formula & space group & observed & method & result \\
\hline
wurtzite zinc monoselenide & - & volume 22.39 Å³/atom (diffraction) & PBE+D3(BJ) & volume 22.9 Å³/atom \\
SnSSe & #11 & - & PBE+D3(BJ) & lattice constant a 8.806 Å; lattice constant b 3.754 Å; lattice constant c 8.811 Å; density 5.259 g/cm³; mean distance to the nearest neighbour 2.629 Å; β of the conventional cell 95.03 ° \\
Al2AsSb & P3m1 & - & DFT-PBE & lattice constant a 4.215 Å; lattice constant c 6.948 Å; density 3.893 g/cm³; mean distance to the nearest neighbour 2.544 Å \\
NaPb & Pm-3m & - & DFT-PBEsol & elastic constant C44 22.48 GPa; Poisson's ratio (Hill average) 0.344 \\